{"formula": "Al2PSb", "sg": "R3m, no. 160", "xc": "PBE", "D_calc [g/cm3]": 3.395, "mean NN distance [Å]": 2.468, "unit-cell edge length a [Å]": 4.142, "c [Å]": 20.41, "mean distance d_avg of the 4 nearest atoms from the Sb site [Å]": 2.629}
{"formula": "Ag2Se", "sg": "Fm-3m, no. 225", "experiment": "Ag2Se (P212121): density 8 g/cm³", "xc": "r2SCAN", "D_calc [g/cm3]": 7.500, "mean NN distance [Å]": 2.767, "unit-cell edge length a [Å]": 6.391, "mean distance d_avg of the 4 nearest atoms from the Ag site [Å]": 2.767}
{"formula": "SiSn", "sg": "P-3m1, no. 164", "xc": "PBE", "D_calc [g/cm3]": 4.425, "mean NN distance [Å]": 2.567, "unit-cell edge length a [Å]": 4.208, "c [Å]": 7.184, "mean distance d_avg of the 4 nearest atoms from the Sn site [Å]": 2.724}
{"formula": "bunsenite (NiO)", "case": "biaxially strained by -0.8% in the (110) plane", "experiment": "unstrained NiO (Fm-3m): density 6.72 g/cm³ (298 K)", "xc": "PBE", "remark": "not the ground state", "D_calc [g/cm3]": 6.672, "mean NN distance [Å]": 2.091, "min. Ni–1NN distance [Å]": 2.091, "longest Ni–neighbour distance in the first coordination sphere [Å]": 2.109}
{"formula": "tausonite (SrTiO3)", "case": "biaxially strained by +0.75% in the (001) plane", "experiment": "unstrained SrTiO3 (tausonite, cubic perovskite, Pm-3m): density 5.12 g/cm³", "xc": "PBEsol", "D_calc [g/cm3]": 5.098, "mean NN distance [Å]": 2.113, "min. Ti–1NN distance [Å]": 1.939, "longest Ti–neighbour distance in the first coordination sphere [Å]": 1.963, "(001) out-of-plane strain [%]": -0.433}
{"formula": "CsYMg8", "sg": "C2/m, no. 12", "xc": "PBE", "D_calc [g/cm3]": 2.298, "mean NN distance [Å]": 3.173, "unit-cell edge length a [Å]": 14.86, "b-axis length [Å]": 5.169, "c [Å]": 8.147, "conventional-cell β [°]": 105.9}
{"formula": "CdHgSTe", "sg": "P4/mmm, no. 123", "xc": "PBEsol", "D_calc [g/cm3]": 8.220, "mean NN distance [Å]": 2.861, "unit-cell edge length a [Å]": 4.046, "c [Å]": 5.833, "mean distance d_avg of the 6 nearest atoms from the Cd site [Å]": 2.879}
{"formula": "CaMnSe3", "sg": "I4/m, no. 87", "xc": "PBE", "remark": "not the ground state", "D_calc [g/cm3]": 4.914, "mean NN distance [Å]": 2.630, "unit-cell edge length a [Å]": 6.307, "c [Å]": 11.28, "mean distance d_avg of the 2 nearest atoms from the Se site [Å]": 2.543}
{"formula": "KNaTe", "sg": "Pnma, no. 62", "experiment": "a = 8.521, b = 5.134, c = 9.265 Å (diffraction, on the paper's own axes)", "xc": "PBEsol", "D_calc [g/cm3]": 3.179, "mean NN distance [Å]": 3.239, "unit-cell edge length a [Å]": 8.468, "b-axis length [Å]": 5.062, "c [Å]": 9.246, "mean distance d_avg of the 9 nearest atoms from the Te site [Å]": 3.386}
{"formula": "Hf3N4", "sg": "I-43d, no. 220", "experiment": "Hf3N4 (cubic (c-Hf3N4), I-43d): density 13.06 g/cm³", "xc": "PBEsol", "D_calc [g/cm3]": 9.285, "mean NN distance [Å]": 2.042, "unit-cell edge length a [Å]": 7.507, "mean distance d_avg of the 4 nearest atoms from the Hf site [Å]": 2.042}
{"formula": "Fe3Mn6GeSi2", "sg": "P-3m1", "xc": "PBEsol", "D_calc [g/cm3]": 8.042, "mean NN distance [Å]": 2.387, "unit-cell edge length a [Å]": 3.934, "c [Å]": 9.644, "average first-shell bond length around the Mn site [Å]": 2.536}
{"formula": "A15 Nb3Al", "sg": "Pm-3n, no. 223", "experiment": "density 7.2 g/cm³, a = 5.187 Å (A15, pressed powder fired in helium)", "xc": "PBEsol", "D_calc [g/cm3]": 7.480, "mean NN distance [Å]": 2.645, "unit-cell edge length a [Å]": 5.139, "mean distance d_avg of the 14 nearest atoms from the Nb site [Å]": 2.986}
{"formula": "CoAgCu4", "sg": "Pm, no. 6", "xc": "PBEsol", "D_calc [g/cm3]": 9.601, "mean NN distance [Å]": 2.507, "unit-cell edge length a [Å]": 4.475, "b-axis length [Å]": 2.574, "c [Å]": 6.322, "conventional-cell β [°]": 91.05}
{"formula": "Mo3TaS8", "sg": "P-6m2, no. 187", "xc": "PBE+D3(BJ)", "D_calc [g/cm3]": 5.690, "mean NN distance [Å]": 2.417, "unit-cell edge length a [Å]": 3.189, "c [Å]": 24.03, "mean distance d_avg of the 6 nearest atoms from the Ta site [Å]": 2.444}
{"formula": "InGa3O6", "sg": "Pc, no. 7", "xc": "PBEsol", "D_calc [g/cm3]": 6.891, "mean NN distance [Å]": 1.969, "unit-cell edge length a [Å]": 5.134, "b-axis length [Å]": 5.247, "c [Å]": 9.091, "conventional-cell β [°]": 124.3}
{"formula": "NbSeS", "sg": "P-6m2, no. 187", "xc": "PBE+D3(BJ)", "D_calc [g/cm3]": 5.665, "mean NN distance [Å]": 2.517, "unit-cell edge length a [Å]": 3.361, "c [Å]": 24.44, "mean distance d_avg of the 6 nearest atoms from the Nb site [Å]": 2.529}
{"formula": "auricupride (AuCu3)", "experiment": "a = 3.76 Å (Cu3Au type (L1_2))", "xc": "PBE", "D_calc [g/cm3]": 11.96, "mean NN distance [Å]": 2.670, "unit-cell edge length a [Å]": 3.776, "mean distance d_avg of the 12 nearest atoms from the Au site [Å]": 2.670}
{"formula": "W2SiGe", "sg": "C2/m, no. 12", "xc": "r2SCAN", "D_calc [g/cm3]": 13.02, "mean NN distance [Å]": 2.549, "unit-cell edge length a [Å]": 4.601, "b-axis length [Å]": 3.249, "c [Å]": 7.995, "conventional-cell β [°]": 90.01}
{"formula": "rocksalt CdTe", "experiment": "CdTe (cubic, F-43m): density 5.86 g/cm³", "xc": "PBEsol", "D_calc [g/cm3]": 7.386, "mean NN distance [Å]": 2.999, "unit-cell edge length a [Å]": 5.998, "mean distance d_avg of the 6 nearest atoms from the Cd site [Å]": 2.999}
{"formula": "γ′-Fe4C", "case": "+0.8% [110] uniaxial strain", "xc": "PBE", "D_calc [g/cm3]": 7.331, "mean NN distance [Å]": 2.034, "min. Fe–1NN distance [Å]": 1.879, "longest Fe–neighbour distance in the first coordination sphere [Å]": 2.681, "average lateral strain [%]": -0.327}
{"formula": "Sn5Si9", "sg": "R3m, no. 160", "xc": "PBEsol", "D_calc [g/cm3]": 4.040, "mean NN distance [Å]": 2.475, "unit-cell edge length a [Å]": 4.123, "c [Å]": 70.88, "mean distance d_avg of the 4 nearest atoms from the Sn site [Å]": 2.564}
{"formula": "VSeTe", "sg": "P3m1", "xc": "PBE+D3(BJ)", "D_calc [g/cm3]": 6.669, "mean NN distance [Å]": 2.566, "unit-cell edge length a [Å]": 3.425, "c [Å]": 25.25, "mean distance d_avg of the 6 nearest atoms from the V site [Å]": 2.584}
{"formula": "WAl3N2", "sg": "Imm2, no. 44", "xc": "r2SCAN", "D_calc [g/cm3]": 7.141, "mean NN distance [Å]": 1.955, "unit-cell edge length a [Å]": 3.795, "b-axis length [Å]": 4.451, "c [Å]": 8.062, "mean distance d_avg of the 3 nearest atoms from the Al site [Å]": 2.010}
{"formula": "TaSi7C8", "sg": "R3m, no. 160", "xc": "PBE", "D_calc [g/cm3]": 4.467, "mean NN distance [Å]": 1.913, "unit-cell edge length a [Å]": 3.130, "c [Å]": 62.26, "mean distance d_avg of the 4 nearest atoms from the Ta site [Å]": 2.071}
{"formula": "MgZn3S4", "sg": "Pm-3m, no. 221", "xc": "PBEsol", "D_calc [g/cm3]": 4.481, "mean NN distance [Å]": 2.528, "unit-cell edge length a [Å]": 5.056, "mean distance d_avg of the 6 nearest atoms from the S site [Å]": 2.528}
{"formula": "LuAlGa2O6", "sg": "Cm, no. 8", "xc": "r2SCAN", "D_calc [g/cm3]": 6.168, "mean NN distance [Å]": 1.860, "unit-cell edge length a [Å]": 11.50, "b-axis length [Å]": 3.168, "c [Å]": 6.857, "conventional-cell β [°]": 109.5}
{"formula": "Zn3In2GeO8", "sg": "Cm, no. 8", "xc": "PBEsol", "D_calc [g/cm3]": 6.296, "mean NN distance [Å]": 1.953, "unit-cell edge length a [Å]": 17.21, "b-axis length [Å]": 3.320, "c [Å]": 5.817, "conventional-cell β [°]": 96.34}
{"formula": "TiMoS4", "sg": "P-6m2, no. 187", "xc": "r²SCAN+D3(BJ)", "D_calc [g/cm3]": 4.086, "mean NN distance [Å]": 2.413, "unit-cell edge length a [Å]": 3.243, "c [Å]": 12.14, "mean distance d_avg of the 6 nearest atoms from the Ti site [Å]": 2.408}
{"formula": "paraguanajuatite (Bi2Se3)", "experiment": "density 7.5 g/cm³ (hexagonal, 298 K), a = 4.14, c = 28.7 Å (tetradymite, 298 K)", "xc": "PBE+D3(BJ)", "D_calc [g/cm3]": 7.719, "mean NN distance [Å]": 2.906, "unit-cell edge length a [Å]": 4.144, "c [Å]": 28.42, "average first-shell bond length around the Se site [Å]": 2.966}
{"formula": "NaAuO2", "sg": "P-3m1, no. 164", "xc": "PBEsol", "D_calc [g/cm3]": 7.757, "mean NN distance [Å]": 2.297, "unit-cell edge length a [Å]": 3.361, "c [Å]": 5.512, "mean distance d_avg of the 8 nearest atoms from the Na site [Å]": 2.638}
{"formula": "BaSrZrSnO6", "sg": "F-43m", "case": "+1% biaxial strain in the (001) plane", "xc": "LDA", "D_calc [g/cm3]": 6.412, "mean NN distance [Å]": 2.208, "min. Sn–1NN distance [Å]": 2.018, "longest Sn–neighbour distance in the first coordination sphere [Å]": 2.052, "(001) out-of-plane strain [%]": -0.556}
{"formula": "MgTi2O4", "sg": "I4/mmm, no. 139", "experiment": "MgTi2O4 (spinel, Fd-3m): density 4.05 g/cm³ (pycnometry)", "xc": "PBE", "D_calc [g/cm3]": 3.923, "mean NN distance [Å]": 1.829, "unit-cell edge length a [Å]": 3.852, "c [Å]": 10.50, "mean distance d_avg of the 9 nearest atoms from the Ti site [Å]": 2.501}